Calculated properties

GGA-PBE run on bcc Fe (space group Im3̄m), (001) facet, film 12.7 angstroms in thickness finished: WF = 3.88 eV [experiment: work function = 4.67 eV ((001) face)]
GGA-PBE run on WC-type NbN (space group P6̄m2), (112̄0) facet, film 8.8 angstroms in thickness finished: WF = 3.63 eV [experiment: NbN (phase not stated): work function = 3.92 eV]
GGA-PBEsol run on ordered Ta₀.₂₅Nb₀.₇₅N (space group Imm2), (100) facet, film 7.4 angstroms in thickness finished: WF = 4.05 eV
GGA-PBEsol run on NbSe₂ (space group P6₃/mmc), atomically thin sheet, 2 monolayers finished: WF = 5.60 eV [experiment: NbSe2 (P63/mmc): work function = 5.9 eV]
GGA-PBE run on Hf₅ZrN₆ (space group C2/m), (100) facet, film 14.5 angstroms in thickness finished: WF = 3.56 eV
optB86b-vdW run on CaCo₂Ge₂ (space group I4/mmm), (101) facet, film 11.1 angstroms in thickness finished: WF = 4.50 eV
GGA-PBE run on InTe (space group Fm-3m), (001) surface, 9.2 Å film finished: WF = 4.30 eV
DFT-LDA run on TiCrSb2, (10-10) film, about 14 Å thick, with As for the outermost Sb finished: WF = 4.84 eV
PW91 run on Au3Cd2 (space group C2/m), (001) surface, 4.7 Å film finished: WF = 4.07 eV
RPBE run on RuOCl₂, atomically thin sheet, at an in-plane biaxial strain of -1% finished: WF = 5.61 eV
GGA-PBEsol run on C40 NbSi₂ (space group P6₄22), (0001) facet, film 11.0 angstroms in thickness finished: WF = 4.14 eV [experiment: NbSi2 (P6222): work function = 4.18 eV (298 K)]
GGA-PBEsol run on LiFeAs (space group P4/nmm), (100) facet, film 3.7 angstroms in thickness (remark: doubtful) finished: WF = 4.23 eV
GGA-PBEsol run on ZrTaC₂ (space group R3̄m), (112̄0) facet, film 4.8 angstroms in thickness finished: WF = 3.81 eV
r²SCAN run on TiPtSi₂, (010) slab, thickness ≈ 9 Å, indices referred to the ordered cell, Ge substituted for the outermost Si finished: WF = 4.68 eV
r²SCAN run on Ru3Co (space group C2/m), (001) surface, 4.6 Å film finished: WF = 4.89 eV
MS2 run on TiSSe (space group P3m1), atomically thin sheet, 2 monolayers finished: WF = 5.50 eV